First-principles data

HSE06 run on SrPbTi2O6 [P4/mmm], -3% biaxial strain in the (001) plane, other dimensions held finished: calculated E_g^dir = 3.226 eV
LDA run on InGaSe2 [R3m] finished: C33 = 33.37 GPa, C44 = 10.94 GPa
CHGNet 0.3.0 (machine-learned potential) run on CuPt-ordered Ga0.5Al0.5As, under uniaxial strain of -3% in the [0001] direction finished: average volume per atom = 24 A^3/atom
PBEsol run on 3C-SiC [F-43m] finished: arithmetic mean of the Voigt and Reuss shear moduli = 185.3 GPa, E_Hill = 434.6 GPa, C11 = 388.0 GPa, C12 = 137.7 GPa, C44 = 241.1 GPa; vs experiment: shear modulus 192 GPa (zinc blende (3C, beta), quoted earlier experiment), Young's modulus 410 GPa (3C, polycrystal), C11 390 GPa (cubic), C12 142 GPa (β, single crystal, 298 K), C44 256 GPa (cubic)
PBE run on In3Ga2BN6 [P3m1, trigonal], at 2.5 GPa finished: ΔV/V_0 = -1.673 %
MACE-MPA-0 (machine-learned potential) run on orthorhombic AgAlO2, ε_biax = -1.2% in the (010) plane finished: E(ε) − E(0) = 1.404 meV/atom, mean in-plane normal stress in the tension-positive convention = -1.416 GPa
PBE run on WS2, sheet, +2.4% biaxial strain in its plane finished: electron affinity χ = 4.2 eV
PBE+D3(BJ) run on Ti2SeTe3 [P3m1] finished: C44 = 8.19 GPa, ν (Hill average) = 0.346
PBEsol run on sinoite (Si2N2O), under uniaxial strain of +1% in the [001] direction finished: longest N–neighbour distance in the first coordination sphere = 1.736 angstrom, mean transverse strain ε_trans = -0.112 %
PBEsol run on Mn2SbPb [P-6m2], +2% biaxial strain in the (0001) plane finished: total magnetic moment per atom = 1.6 μB per atom
PBEsol run on KTiOSe [Pmm2], +1.5% biaxial strain in the (100) plane finished: calculated band-gap energy = 0.0 eV
PBEsol run on Ba5P4 [Pnma, orthorhombic], under uniaxial strain of +1.6% in the [001] direction finished: longest Ba–neighbour distance in the first coordination sphere = 4.021 angstrom, mean transverse strain ε_trans = -0.375 %
PBE run on ordered Mg0.875Zn0.125O [Cmmm, orthorhombic], [100] axis strained by -2.25%, remaining dimensions unchanged finished: harmonic mean of the directional hole effective masses = 1.797 m0
PBEsol run on Pb3MgSnS5 [I4mm, tetragonal], ε_biax = +3% in the (100) plane (remark: doubtful: the gap is so narrow that the bands may be inverted) finished: electron band mass = 0.25 m0
PBE run on half-Heusler LuPtBi [F-43m, cubic] finished: ν (Hill average) = 0.309, longitudinal acoustic velocity (polycrystalline average) = 3.358 km/s, speed of sound (shear waves, polycrystal) = 1.766 km/s, elastic Debye temperature θ_D = 201.5 K; vs experiment: Debye temperature 190 K (cubic half-Heusler, calorimetric, specific heat)
LDA run on ordered Mg0.75Zn0.25Te0.875Se0.125 [Imm2, orthorhombic], ε_biax = -2.25% in the (001) plane finished: electron band mass = 0.27 m0